rhombohedral K4BeSb2 (R-3m) by HSE06 -> calculated band gap 1.69 eV
cubic Th4Sb3 (I-43d) by r2SCAN -> calculated band gap 0.00 eV
rhombohedral ScRh3Si7 (R-3c) by r2SCAN -> calculated band gap 0.00 eV
orthorhombic KLi2P (Pmmn) by HSE06 -> calculated band gap 1.69 eV
NaNbTeS (P63mc) by HSE06 -> calculated band gap 0.91 eV
rhombohedral lunar caustic (R3m) by HSE06 -> calculated band gap 3.39 eV
CsSb3Te2 (Cm) by HSE06 -> calculated band gap 0.75 eV
tetragonal CsAgCl3 (I4/mmm) by r2SCAN+rVV10 -> calculated band gap 0.00 eV
monoclinic CuC4N3 (Cc) by r2SCAN -> calculated band gap 3.23 eV
trigonal SrZn2F6 (P-31m) by r2SCAN -> calculated band gap 5.37 eV
PbMg2SnO6 (R3) by HSE06 -> calculated band gap 3.24 eV
monoclinic silver diphosphide (P21/c) by DD-r2SCANH with spin-orbit coupling -> calculated band gap 1.20 eV
trigonal CaAlSiH (P3m1) by r2SCAN+rVV10 -> calculated band gap 0.60 eV
trigonal Mg3O2(OH)2 (P-3m1) by HSE06 -> calculated band gap 6.00 eV
tetragonal Nb5Te4 (I4/m) by r2SCAN+rVV10 -> calculated band gap 0.00 eV
MgGeO3 (Pmma) by r2SCAN -> calculated band gap 2.81 eV; vs measured: MgGeO3 (Pbca): optical gap = 5.68 eV (polycrystal, 295 K, diffuse reflectance)